Calculated properties

post-perovskite magnesium metagermanate; HSE06; calculated largest spacing between adjacent energy levels near the Fermi level 4.714 eV; calculated gap between the highest occupied and lowest unoccupied levels 4.714 eV; vs experiment: MgGeO3 (Pbca): optical gap 5.68 eV (polycrystal, 295 K, diffuse reflectance)
indium(III) bromide (space group C2/m); GW (G0W0@PBEsol); calculated min. direct gap 4.398 eV
BaCo2N2 (space group I4/mcm); HSE12s; mean density of states in a window of roughly ±0.4 eV centred on E_F 0.217 states/eV per atom
Ti5Pd (100) surface (space group Cmmm), t_film = 4.4 Å; HSE06; work function Φ 4.06 eV
LaRhAsO (space group P4/nmm), neutral missing As atom, 32-atom cell, μ_i = μ_i(pure element); rMS-RPBEl (remark: doubtful: it includes the strain energy of another functional's geometry); E_form 1.97 eV
Ru2Co3Ni2 (010) surface (space group Cm), t_film = 8.9 Å; PBEsol (remark: doubtful); net magnetization 0.66 μ_B/atom
Y2Sc2Sb3Te (space group Cmmm); PBEsol; formation energy from the elements -1.14 eV/atom
MgCdS2 (space group Cm); SG4; calculated E_gap 2.01 eV
Pb3SnSe4 (space group P-1), neutral Sn antisite on the Se site (next to 5 Pb and 1 Sn), 32-atom cell, μ_i = μ_i(pure element); HSE06 (remark: doubtful: it includes the strain energy of another functional's geometry); E_form 2.74 eV
Mg5CdS6, (010) film, t_film ≈ 11 Å, surface ∥ parent {110}_cubic, outermost S → Se; PBEsol; mean distance to the closest neighbouring atom 2.544 angstrom; out-of-plane distance between the outermost atoms 9.796 angstrom; substituent–host NN distance in the slab 2.667 angstrom
Co2ZnSn4 (space group R-3m), neutral Zn antisite on the Sn site (9-fold site), 28-atom cell, μ_i = μ_i(pure element); GAM (remark: doubtful: it includes the strain energy of another functional's geometry); E_form 0.66 eV
TaMo2 (110) surface (space group P4/mmm), t_film = 6.7 Å; LDA (VWN) (remark: doubtful: it includes the strain energy of another functional's geometry); surface formation energy 3.33 J/m2